{"compound": "Pt₃Co₂Ni", "space_group": "Cmmm, no. 65", "method": "PET-OMat-S (machine-learned potential)", "B_0 [GPa]": 176}
{"compound": "epsilon-Ag₃Sn", "system": "+2.4% biaxial strain in the (010) plane", "method": "CHGNet 0.3.0 (machine-learned potential)", "average volume per atom [Å^3/atom]": 19.8, "expt.": "unstrained Ag3Sn (Pmmn): volume 18.49 Å³/atom (diffraction)"}
{"compound": "Zn₄Se₂STe", "space_group": "Pm, no. 6", "system": "-1.5% biaxial strain in the (010) plane", "method": "PBE", "calculated lowest direct band-gap energy E_dir [eV]": 0.978}
{"compound": "ZrSi2O6", "space_group": "C222", "method": "PBE", "formation energy [eV per atom]": -2.87}
{"compound": "HfSSe", "space_group": "P2₁/m, no. 11", "method": "PBE+D3(BJ)", "B_0 [GPa]": 37}
{"compound": "Sn₂GeSi", "space_group": "P3m1, no. 156", "method": "LAK", "average DOS within approximately ±0.2 eV of the Fermi level [states/eV per atom]": 0.185}
{"compound": "hcp hafnium", "space_group": "P6₃/mmc, no. 194", "method": "PET-MAD-S 1.6 (machine-learned potential)", "shear modulus (VRH average) [GPa]": 48.93, "E_VRH [GPa]": 122.2, "elastic stiffness coefficient c11 [GPa]": 145.9, "elastic stiffness coefficient c12 [GPa]": 59.00, "elastic stiffness coefficient c13 [GPa]": 29.54, "elastic stiffness coefficient c33 [GPa]": 200.9, "expt.": "shear modulus 55.8 GPa (polycrystal, 293 K), Young's modulus 138 GPa (hcp), C11 181.1 GPa (α, hcp, single crystal, 298 K, adiabatic), C12 74.5 GPa (single crystal), C13 66.1 GPa (hcp, single crystal, 298 K, contains 4.1 mass% Zr), C33 196.9 GPa (single crystal, 298 K)"}
{"compound": "Pt₂AuAg", "space_group": "P2/m, no. 10", "system": "+5.4% shear strain between [010] and [001]", "method": "PBEsol", "average DOS within approximately ±0.2 eV of the Fermi level [states/eV per atom]": 0.500, "energy difference ΔE with respect to the unstrained lattice [meV/atom]": 7.560, "shear component of the stress tensor [GPa]": 2.830}
{"compound": "Ga2PAs", "space_group": "Pmn21", "system": "+1% biaxial strain in the (001) plane", "method": "PBE+D3(BJ)", "energy difference ΔE with respect to the unstrained lattice [meV/atom]": 1.598, "⟨σ_∥⟩ (tension positive) [GPa]": 1.185}
{"compound": "TaSi3C4", "space_group": "P3m1", "system": "+1.6% uniaxial strain along [11-20]", "method": "PBEsol", "average volume per atom [Å^3/atom]": 11.4}
{"compound": "TiTaNi₂Si₄", "space_group": "P2/m, no. 10", "method": "PBEsol", "average DOS within approximately ±0.2 eV of the Fermi level [states/eV per atom]": 0.528}
{"compound": "ZrSe3", "space_group": "P21/m", "method": "r2SCAN+D3(BJ)", "average volume per atom [Å^3/atom]": 24.0, "expt.": "volume 23.89 Å³/atom (diffraction)"}
{"compound": "monoclinic sodium hydroxide", "space_group": "P2₁/m, no. 11", "method": "AM05", "B_0 [GPa]": 23}
{"compound": "KCu₄As₂", "space_group": "R3̄m, no. 166", "method": "PW91", "average DOS within approximately ±0.2 eV of the Fermi level [states/eV per atom]": 0.298}
{"compound": "HfZrN", "space_group": "Cmmm", "method": "PBEsol", "DOS at E_F [states/eV per atom]": 0.472}
{"compound": "HgZnS₂", "space_group": "R3m, no. 160", "system": "at 4 GPa", "method": "PBE", "remark": "without LO-TO splitting", "highest-frequency Γ mode without LO–TO splitting [cm⁻¹]": 335}
{"compound": "body-centered cubic niobium", "method": "PBEsol", "average DOS within approximately ±0.2 eV of the Fermi level [states/eV per atom]": 1.478, "mean magnitude of the group velocity on the Fermi surface [10⁵ m/s]": 5.738}
{"compound": "L10 NiFe", "method": "optB88-vdW", "total magnetic moment per atom [μB per atom]": 1.60, "expt.": "Fe0.5Ni0.5 (alloy, Fm-3m): saturation moment per atom 1.56 μB (single crystal, 300 K, disordered, volume magnetization)"}
{"compound": "In₂Ga₃AlP₆", "space_group": "P3m1, no. 156", "method": "SevenNet-0+D3(BJ) (machine-learned potential)", "average volume per atom [Å^3/atom]": 21.9}
{"compound": "Hf₂ZrSe₃Te₃", "space_group": "P3m1, no. 156", "system": "-0.5% biaxial strain in the (0001) plane", "method": "PBE+D3(BJ)", "a-axis lattice constant [angstrom]": 3.781, "cell length c [angstrom]": 19.16, "mass density [g/cm^3]": 7.477, "average distance from each atom to its closest neighbor [angstrom]": 2.737, "shortest center-to-vertex distance in the Te coordination polyhedron [angstrom]": 2.879, "d_max from Te to its first coordination shell [angstrom]": 2.899}
{"compound": "hexagonal close-packed rhenium", "method": "PBEsol", "average DOS within approximately ±0.2 eV of the Fermi level [states/eV per atom]": 0.785, "intraband plasma frequency ω_p (isotropic average) [eV]": 7.720, "Drude ħω_p (ab-plane component) [eV]": 7.108, "ħω_p,c [eV]": 8.818, "direction-averaged ρλ [10⁻¹⁶ Ω m²]": 5.837, "resistivity–mean free path product in the basal plane [10⁻¹⁶ Ω m²]": 6.839}
{"compound": "InAl₄P₅", "space_group": "R3m, no. 160", "system": "-0.5% uniaxial strain along [0001]", "method": "PBEsol", "conduction-band effective mass [m₀]": 0.33}
{"compound": "TlTi₅S₈", "space_group": "C2/m, no. 12", "system": "-1.2% biaxial strain in the (001) plane", "method": "r2SCAN", "average volume per atom [Å^3/atom]": 18.5}
{"compound": "InGa3Sb2P6", "space_group": "P-4m2", "method": "MS2", "average DOS within approximately ±0.4 eV of the Fermi level [states/eV per atom]": 0.379}